| Formula | Symmetry | Method | Formation energy [eV per atom] | experiment |
|---|---|---|---|---|
| KTaO₅Te | P2₁/m | r2SCAN | -2.21 | - |
| LaYO₃ (lanthanum yttrium oxide) | P2₁/m | r2SCAN | -3.74 | - |
| Zr₄I₅Br₃ | Pm | HSEsol | -1.22 | - |
| IrNiCo₆ | Fm3̄m | r2SCAN | 0.01 | - |
| Sn₃Zr₅Si | P6₃/mcm | r2SCAN | -0.77 | - |
| LaSb (lanthanum antimonide) | P4/mmm | PBE | -1.05 | LaSb (Fm-3m): formation enthalpy -261.1 kJ/mol (300 K, direct-reaction isoperibol calorimetry) |
| ZrGeF₆ | Fm3̄m | HSE06 | -3.19 | - |
| HfMoSn4 | P4/nbm | r2SCAN | -0.09 | - |